formula  symmetry  case  method  remark  result  experiment
Nb4TlO5F  P4/mmm  -  r2SCAN  -  volume 13.4 A^3/atom  -
ordered InGa0.5Al0.5O3  R3  fixed Sc2GaAlO6 cell  PBE  -  m_h* (harmonic average over directions) 1.829 m₀  -
TaMoC2  P4/mmm  +2% uniaxial strain along [110], other dimensions held  r2SCAN+D3(BJ)  -  electronic density of states near the Fermi level (within about 0.2 eV) 0.452 states/eV per atom; energy difference ΔE with respect to the unstrained lattice 9.006 meV atom⁻¹; σ (uniaxial, tension positive) 13.23 GPa  -
ScYN2  P4/mmm  -  PBE  -  enthalpy of formation -1.74 eV/atom  -
CdSnSSe  Pmm2  -  mBJ  -  m_e* 0.54 m₀  -
anatase HfO2  -  -  MS2  doubtful: it includes the strain energy of another functional's geometry  enthalpy of formation -3.69 eV/atom  HfO2 (monoclinic, P21/c): formation enthalpy -1144.7 kJ/mol (298 K)
MgCs2H2F2  I4/mmm  ε_[001] = +3%, uniaxial  HSE06@PBE  -  theoretical E_g (direct) 4.854 eV  -
LiCuVO4  Imma  -1.5% biaxial strain in the (010) plane  PBEsol  -  unit-cell parameter a 5.553 Å; lattice constant b 5.800 Å; unit-cell edge length c 8.579 Å; mass density 4.458 g/cm3; nearest-neighbor distance averaged over all atoms 1.804 Å; shortest bond length from O to its first coordination sphere 1.672 Å  LiCuVO4 (orthorhombic, Imma): a = 5.662, c = 8.758 Å (Imma setting, diffraction, on the paper's own axes)
AuAg3  P4/mmm  -  PBEsol  -  enthalpy of formation -0.03 eV/atom  -
AlBAs2  -  sheet  HSE06@PBE  -  theoretical E_g (direct) 2.228 eV  -
Cu3TiO4  P2/m  pressure: 4.5 GPa  r2SCAN  -  volume 11.1 A^3/atom  -
NbSeTe  -  sheet  PBEsol  -  work function Φ 5.10 eV  -
ordered Mg2InSb0.5As0.5  P4/mmm  -  PBEsol  -  volume 21.9 A^3/atom  -
VNbTi2N4  C2/m  ε_biax = +1.6% in the (100) plane, all other strains zero  r2SCAN  -  nearest-neighbor distance averaged over all atoms 2.085 Å; shortest bond length from Nb to its first coordination sphere 2.161 Å; first-shell Nb bond distance (max.) 2.185 Å  -
PbSn3S2Se2  -  sheet  PBEsol  -  unit-cell parameter a 8.292 Å; lattice constant b 8.518 Å; nearest-neighbor distance averaged over all atoms 2.642 Å; out-of-plane distance between the outermost atoms 2.901 Å; shortest bond length from Pb to its first coordination sphere 2.661 Å; first-shell Pb bond distance (max.) 3.039 Å  -
ordered Sn0.5Si0.25Ge0.25O2  Cmmm  pressure: 8 GPa  r2SCAN  -  m_e* 0.27 m₀  -